DFT (PBE) predicts that TiCs$_4$GeCl$_{12}$ (space group R$\bar{3}$m) (at 8 GPa) has a unit-cell parameter a of 6.707 Å, a c-axis length of 32.83 Å, a ρ of 4.196 g/cc, a mean distance to the closest neighbouring atom of 2.545 Å, a shortest center-to-vertex distance in the Cl coordination polyhedron of 2.303 Å and a longest Cl–X distance (X = first-shell neighbor) of 2.328 Å.

SevenNet-0 (machine-learned potential) gives Pu2C3-type yttrium sesquicarbide (+1.5% (001) biaxial strain) a volume per atom of 14 A^3/atom.

HSEsol predicts that ordered Mg$_{0.5}$Hg$_{0.5}$Se (space group P$\bar{4}$m2) has a calculated min. direct gap of 1.514 eV.

DFT-LDA gives rhombohedral antimony (+2.25% biaxial (0001) strain at constant perpendicular cell length) (remark: doubtful) a D(E) averaged from about 0.2 eV below to about 0.2 eV above E$_F$ of 0.070 states/eV per atom.

r2SCAN+D3(BJ) gives Cd2HgTe3 (space group P3m1) a calculated band gap E$_g$ of 0.4 eV.

PET-OMAD-S (machine-learned potential) predicts that ordered Si$_{0.5}$Ge$_{0.4}$Sn$_{0.1}$ (space group R3m) (-1.6% (0001) biaxial strain) has a strain energy per atom of 5.439 meV atom⁻¹ and a mean in-plane stress (negative in compression) of -2.496 GPa.

GW (G0W0 from PBE) predicts that vacancy-ordered double perovskite cesium hexachlorostannate (space group Fm$\bar{3}$m) (uniaxial strain ∥ [001]: +2.4%) has a calculated min. direct gap of 5.118 eV. Experiment gives unstrained Cs2SnCl6 (vacancy-ordered double perovskite, Fm-3m) a band gap of 3.9 eV.

DFT (PBEsol) gives ordered TiGe$_{0.5}$Si$_{1.5}$ (space group C2) (-3% (001) biaxial strain) a longest Ti–X distance (X = first-shell neighbor) of 2.718 Å and an out-of-plane strain normal to (001) of 0.924 %.

DFT (PBE) gives orthorhombic lanthanum ferrite (space group Pnma) (remark: not the ground state) a D(E) averaged from about 0.4 eV below to about 0.4 eV above E$_F$ of 0.550 states/eV per atom, a spin polarization near the Fermi level of -55.91 % and a maximum spin magnetic moment on a single atom of 2.905 μ_B. Measurements on LaFeO3 (Pnma) find an ordered moment of 4.6 μB (orthorhombic perovskite, for Fe).

RPBE gives Ti$_2$ZrN$_2$O (space group I4mm) (+1.5% (100) biaxial strain) a calculated band gap E$_g$ of 0.0 eV.

LDA (VWN) predicts that WMoS2Se2 (space group P-6m2) has a m$_h$* (harmonic average over directions) of 0.747 m_e.

PBE+D3(BJ) gives PtHfS$_4$ (space group P2/m) (uniaxial strain ∥ [001]: -1.6%) a volume per atom of 20 A^3/atom.

optB88-vdW predicts that HfMnPb2Si2 (space group C2/m) (on the lattice of NbMnPb2Si2) has a magnetic moment per atom of 0.5 μB per atom.

GFN1-xTB (tight binding) predicts that ordered MoS$_{0.75}$Se$_{1.25}$ (space group P3m1) (-1.6% (0001) biaxial strain) (remark: doubtful: it relaxed to a cell whose proportions differ from the given one's by over 8%) has a calculated min. direct gap of 0.863 eV.

PBE+D3(BJ) gives copper(I) bromide-IV (+2.25% (001) biaxial strain) (remark: doubtful: the cell may not be fully relaxed) a static dielectric constant κ of 11. In the lab, unstrained CuBr (zincblende, F-43m) shows a static permittivity of 8 (at 3 MHz).

PET-MAD-S 1.6 (machine-learned potential) predicts that ZnSn$_2$H$_6$ (space group I4/mmm) has an E$_f$ of 0.5 eV/atom.

DFT (PBE) predicts that SnNbSr$_2$O$_6$ (space group P4/mmm) has an E$_f$ of -2.5 eV/atom.

DFT (PBE) predicts that aluminum antimonide (space group F$\bar{4}$3m) (remark: without LO-TO splitting) has a highest optical phonon frequency at Γ of 304 cm^-1. When it is measured, the highest zone-centre phonon is 319 cm⁻¹ (infrared reststrahlen reflectivity).

DFT (PBE) predicts that ordered Mg$_{0.5}$Zn$_{0.5}$SiN$_2$ (space group Pc) (applied [010]–[001] shear of +5.4%) has a strain energy per atom of 10.81 meV atom⁻¹ and a shear stress of 5.987 GPa.

HSE06@PBE gives PbBa$_2$GeF$_{12}$ (space group C2/m) (uniaxial strain ∥ [010]: -1.5%) a calculated band gap E$_g$ of 5.5 eV.

DFT (PBEsol) predicts that GaCuSi (space group P4/nmm) has a D(E) averaged from about 0.2 eV below to about 0.2 eV above E$_F$ of 0.292 states/eV per atom.

DFT-LDA predicts that ordered MoSSe$_{0.5}$Te$_{0.5}$ (space group P3m1) (-3% (0001) biaxial strain) has a strain energy per atom of 28.41 meV atom⁻¹ and a mean in-plane stress (negative in compression) of -8.237 GPa.

CHGNet 0.3.0 (machine-learned potential) predicts that β-NaFeO2-type magnesium silicon nitride has a volume per atom of 11 A^3/atom.

vdW-DF-C09 gives Ni$_2$FeO$_3$ (space group P$\bar{3}$m1) (+1.6% biaxial (10$\bar{1}$0) strain at constant perpendicular cell length) (remark: not the ground state) a magnetic moment per atom of 1.2 μB per atom.

DFT (PBEsol) gives AgNbOH3 (space group P-1) (remark: doubtful: it includes the strain energy of another functional's geometry) an E$_f$ of -0.4 eV/atom.

DFT-LDA gives LuTaO4 (space group I-4m2) a lowest zone-center optical phonon frequency (negative if imaginary) of 68.75 cm^-1, an average ε$_∞$ of 4.495, an orientationally averaged refractive index in the long-wavelength limit of 2.120 and a refractive index difference n$_e$ − n$_o$ of -0.102. As measured, LuTaO4 (M'-type fergusonite, P2/a, P2/c) has an electronic permittivity of 4.18 (ceramic, 300 K, infrared reflectivity fit).

DFT (PBE) predicts that SrPbSn2O6 (space group Amm2) (-1.5% uniaxial strain along [010]) has a strain energy per atom of 1.946 meV atom⁻¹ and a tension-positive uniaxial stress of -2.819 GPa.

PW91 gives WAsBi (space group Pmn2$_1$) an E$_f$ of 0.4 eV/atom.

HSE06 hybrid DFT predicts that bismuth telluride (space group R$\bar{3}$m) has a calculated min. direct gap of 0.562 eV. When it is measured, the smallest direct gap is 0.18 eV.

DFT-LDA gives Sn2Ge2S3Se3 (space group C2/m) a D(E) averaged from about 0.2 eV below to about 0.2 eV above E$_F$ of 0.386 states/eV per atom.

HSE06@PBE gives a 2D form of indium monosulfide a VBM depth below vacuum of 6.9 eV.

MACE-MPA-0 (machine-learned potential) predicts that Sc4AlN5 (space group R-3m) has a volume per atom of 11 A^3/atom.